Calculated properties

When LuCuTe2 in #62 is calculated with HSE06, the computed VBM–CBM gap is 1.14 eV.
When IOF3 in #19 is calculated with HSE06, the computed VBM–CBM gap is 4.85 eV.
When CsZnInF6 in #74 is calculated with HSE06, the computed VBM–CBM gap is 5.45 eV.
When PbSnO3 in #161 is calculated with at 0 K, r²SCAN, the largest clamped electro-optic coefficient is 11.59 pm/V, the clamped n³r along the optimal direction is 146.4 pm/V and the max. n³r^S/ε (ε parallel to the field) is 2.88 pm/V.
When ZrSe2S in P21/m is calculated with HSE06+D3, the computed VBM–CBM gap is 1.00 eV.
When PI3 in #146 is calculated with r²SCAN+rVV10, the V/N is 39.5 Å³/atom.
When BaBiO3 in Pm-3m is calculated with r2SCAN, the principal plasma energy ratio ħω_p,mid/ħω_p,max is 1, the imaginary part of the interband dielectric function averaged over 800–2500 nm is 0.0, the average C_abs/V of a small sphere in water (λ = 700–1350 nm) is 40.8 μm² per μm³ and the average C_abs/V of a small sphere in water (λ = 400–700 nm) is 4.3 μm² per μm³.
When CaAl2O4 in #14 is calculated with HSE06, the V/N is 12.6 Å³/atom. As measured, it has a volume of 12.73 Å³/atom (diffraction).
When TlPbBi in P-6m2 is calculated with r2SCAN, the crystallographic density Dx is 10.97 g/cm3, the energy of cohesion is 2.32 eV/atom and the electronic density of states at the Fermi level N(EF) is 0.49 per eV per atom.
When NaScMo2O8 in P-3m1 is calculated with r2SCAN, the formation energy per atom is -2.53 eV/atom.
When UOBr4 in #87 (temperature: 600, doping: 20) is calculated with scattering in proportion to the density of states in r²SCAN with spin-orbit coupling, the Seebeck coefficient α with DOS-proportional scattering at an n-type carrier density of 10²⁰ cm⁻³ and 600 K is -415 uV/K and the Seebeck coefficient α at 600 K for 10²⁰ cm⁻³ hole doping with relaxation time τ ∝ 1/DOS is 292 uV/K.
When Ir2PtBe in #99 is calculated with r2SCAN, the crystallographic density Dx is 19.09 g/cm3, the decomposition energy (negative if stable) is 150 meV per atom, the energy of cohesion is 6.19 eV/atom and the electronic density of states at the Fermi level N(EF) is 0.94 per eV per atom.
We ran PBE on RbAg2Cu2Se2S in Cmcm and found that its formation energy per atom is -0.32 eV/atom.
When tetragonal BiOI in #129 is calculated with r²SCAN+D4 (remark: without LO-TO splitting), the highest optical phonon frequency at Γ is 449 cm⁻¹.
When SrPt2Al2 in #139 is calculated with r²SCAN, from the optical spectrum, the free-carrier plasma energy is 5.85 eV.
We ran PBEsol on BaZnIn3 in #107 and found that its formation energy per atom is -0.39 eV/atom.
When La2MgSb2Te3 in I4/mmm is calculated with a learned potential, which relaxed it where DFT didn't, the MLIP equilibrium volume V0 is 29.59 Å³/atom, the formation energy E_f from a purely MLIP-based relaxation is -1.325 eV/atom and the MLIP E_hull (MLIP-relaxed structure) is 48 meV per atom.
When RbCu2S2 in #139 is calculated with r2SCAN, the V/N is 20.3 Å³/atom.
When LiScO2 in #141 is calculated with r2SCAN, the computed smallest valence-to-conduction band separation at the same k-point is 4.53 eV.
We ran G0W0 with spin-orbit coupling on BaPbF6 in #67 and found that its computed VBM–CBM gap is 6.24 eV.
We ran G₀W₀@r²SCAN (with r²SCAN's spin-orbit coupling added) on CaSi2H4I2 in Fmm2 and found that its smallest direct bandgap in single-shot GW (G₀W₀) with spin–orbit effects is 4.83 eV and its computed difference between the direct and fundamental band gaps (G0W0+SOC) is 0.42 eV.
When Li2Cd2In in #160 (wavelength: 300, thickness: 10) is calculated with PBEsol, the CIELAB yellow-blue coordinate b* is -1, the CIELAB chroma is 4, the solar-weighted absorptance of a planar surface is 29 %, the luminous transmittance in daylight (10 nm film) is 19 %, the width of the photon-energy interval showing hyperbolic behaviour is 0.00 eV and the 300 nm reflectivity contrast between light polarizations is 3 points.
When Pd4ZnAl3 in R-3m is calculated with PBEsol, the crystallographic density Dx is 8.49 g/cm3 and the electronic density of states at the Fermi level N(EF) is 0.35 per eV per atom.
When CuMg2SbS4 in #160 is calculated with r²SCAN+rVV10, the lowest Γ-point optical vibrational wavenumber is 46 cm⁻¹, the frequency of the highest optical mode at the Γ point (LO–TO splitting included) is 366 cm⁻¹, the wavenumber of the lowest infrared-active vibration is 46 cm⁻¹ and the static birefringence Δn(0) is 2.55.